First-principles data

VMoP2 in P-3m1, (10-10) surface, 8.1 Å film by PBEsol => vacuum work function 4.8 eV
Ba2HgO2Br2 in C2/m, No. 12, Te substitutional on Br, 1 out of 8 by HSE06 => unit-cell parameter a 12.22 angstrom, b-axis lattice constant 4.339 angstrom, lattice constant c 8.380 angstrom, mean distance between the dopant and its 18 nearest neighbours 3.892 angstrom, change in cell volume per atom 1.500 %
PtSnNb2S8 in Pm, No. 6, atomically thin sheet, 1L by r²SCAN+rVV10 => mean nearest-neighbour (NN) spacing 2.440 angstrom, out-of-plane distance between the outermost atoms 3.173 angstrom, unit-cell parameter a 3.500 angstrom, b-axis lattice constant 12.25 angstrom
Li2NbVSe4 in P-6m2, No. 187 by HSEsol => calculated largest gap near EF 0.521 eV, calculated HOMO-LUMO gap 0.521 eV
gamma′-Ni3Al in Pm-3m by r²SCAN+rVV10 => electronic density of states near the Fermi level (within about 0.4 eV) 0.607 states/eV per atom, spin polarisation near the Fermi level -50.68 %, maximum site-projected spin moment 0.346 μB [experimental value: ordered moment = 0.075 μB (cubic Cu3Au type (L1_2), for Ni, magnetisation)]
In2AlSb3 in Pmmn, (100) surface, 12.5 Å film by PBEsol => mean nearest-neighbour (NN) spacing 2.885 angstrom, film thickness (nucleus to nucleus) 10.96 angstrom, minimum interatomic distance 2.753 angstrom
Fe2Ni12AlGa in I4/mmm by PBEsol => formation energy -0.2 eV per atom
TiVO4 in C2/m, No. 12 by HSE06 => maximum site-projected spin moment 0.782 μB
Ga2S5 in I4/m, No. 87 by PET-MAD-S 1.6 (machine-learned potential) => bulk modulus B0 31 GPa
Ca6Pd5Ag in Cmmm, No. 65 by SevenNet-0 (machine-learned potential) => mean atomic volume 23 Å3/atom
W3Mo2Ni in Amm2, No. 38, (010) surface plane, thickness t = 4.8 Å by HSE06 (remark: doubtful: it includes the strain energy of another functional's geometry) => specific surface energy 3.5 J m⁻²
Hf3Si2 in P4/mbm by r²SCAN+SOC (remark: doubtful: it includes the strain energy of another functional's geometry) => formation energy -0.8 eV per atom